Simulation summary

| compound | space group | case | method | remark | result | experimental value |
|---|---|---|---|---|---|---|
| RuGe | Pm-3m | Pt atom occupying a Ru lattice site, sublattice concentration 1/16 | DFT (PBEsol) | doubtful | substitution energy 0.27 eV | - |
| Pd4S | P-421c | (001) surface, 11.1 Å film | DFT (PBEsol) | - | work function 4.79 eV | - |
| aluminum trifluoride | Cmcm | Ge atom occupying an Al lattice site (site 1 of 2), sublattice concentration 1/6 | DFT (PBEsol) | doubtful | substitution energy 6.49 eV | - |
| AgSiF6 | P-1 | 2D slab, 2 monolayers | vdW-DF-cx | - | work function 8.82 eV | - |
| anatase hafnium dioxide(100) surface | I41/amd | 4.0 Å thick | HSE06@PBE | - | calculated smallest direct gap 6.182 eV | bulk HfO2 (monoclinic, P21/c): smallest direct gap = 5.61 eV (powder, 300 K, diffuse reflectance) |
| orthorhombic palladium diselenide | Pbca | neutral missing Pd atom, 24-atom supercell, Se-rich conditions | MACE-MPA-0 (machine-learned potential) | doubtful: it includes the strain energy of another functional's geometry | formation energy -0.06 eV | - |
| hexagonal tripotassium antimonide(0001) surface | - | 5.3 Å thick | DFT (PBEsol) | - | ionization energy 2.32 eV | K3Sb (phase not stated): ionisation energy = 2.6 eV (film, effective photoemission threshold of photocathode) |
| Cd2PCl | P3m1 | (11-20) surface, 6.5 Å film | PBE+D3(BJ) | doubtful: it includes the strain energy of another functional's geometry | surface energy 0.37 J/m2 | - |
| GaAl2B2N5 | Cm | Mg substituting for Al (site 1 of 2), 25% Mg | DFT (PBEsol) | doubtful | net spin moment of the cell 0.163 μB; largest spin moment on one atom 0.054 μB | - |
| TiSiC2 | P3m1 | Sb substituting for Si (site 1 of 2), 1 in 8 | LAK | - | net spin moment of the cell 1 μB; largest spin moment on one atom 0.107 μB | - |
| PtTe | R-3m | sheet, 1 layer | r2SCAN meta-GGA | - | work function 4.72 eV | - |
| α-lithium metaaluminate | - | - | HSE06@PBE | - | calculated band gap 7.95 eV | - |